DFT results

[DFT (PBEsol)] LuLaIr6B4 (P6/mmm), +3% uniaxial strain along [0001]: density of states within about 0.4 eV of the Fermi level = 0.369 states/eV per atom
[DFT (LDA)] CuAu-ordered InGaSb2: energy of formation = -0.10 eV per atom
[DFT (PBEsol)] rubidium calcium fluoride (Pm-3m): volume = 17.5 Å³ per atom [experiment: volume 17.56 Å³/atom (diffraction)]
[PBE+D3(BJ)] BiSbSeTe2, 2D sheet, +2% in-plane biaxial strain: ionization potential = 5.21 eV
[DFT (PBE)] hafnium monosilicide (Pm-3m) (remark: doubtful: it includes the strain energy of another functional's geometry): energy of formation = -0.26 eV per atom [experiment: HfSi (Pnma): formation enthalpy -142 kJ/mol (298 K)]
[SevenNet-l3i5 (machine-learned potential)] TaNb3Se8 (P2/m) (remark: without LO-TO splitting): top optical phonon = 257 cm⁻¹
[DFT (r2SCAN)] Na2HCl (R-3m): hole mass (harmonic mean over directions) = 2.180 m_e
[DFT (r2SCAN)] L10 CoPt (P4/mmm): density of states within about 0.2 eV of the Fermi level = 0.744 states/eV per atom, mean Fermi velocity = 4.589 10⁵ m/s, spin polarisation near the Fermi level = -60.42 %, largest spin moment on one atom = 2.168 μB [experiment: ordered moment 1.7 μB (for Co, on a powder)]
[DFT (LDA)] NiSbTe4 (P2/m) (remark: without LO-TO splitting): top optical phonon = 190 cm⁻¹
[DFT (r2SCAN)] bcc iron: elastic Debye temperature = 421.4 K [experiment: Debye temperature 467 K (bulk Fe, approximate value)]
[PET-MAD-S 1.6 (machine-learned potential)] InAlN2 (P3m1): volume = 12.9 Å³ per atom
[DFT (PBEsol)] Sr2CaGa3Sn3H3 (R3): lowest optical phonon at the zone centre (negative if imaginary) = 69.67 cm⁻¹
[DFT (PBEsol)] NbRe3 (Cmmm): volume = 15.2 Å³ per atom
[DFT (PBE)] YSc2Ga3N6 (Cm): hole mass (harmonic mean over directions) = 0.695 m_e
[DFT (PBEsol)] ZnNi2O4 spinel, +1% isotropic strain within the (111) plane: lattice constant a = 8.188 Å, density = 5.974 g/cm³, mean distance to the nearest neighbour = 1.941 Å, shortest distance from Zn to its first shell of neighbours = 1.958 Å, longest distance from Zn to its first shell of neighbours = 1.970 Å, strain normal to the (111) plane = -0.953 %
[DFT (PBE)] MoSnPt2S8 (C2/m): energy of formation = -0.33 eV per atom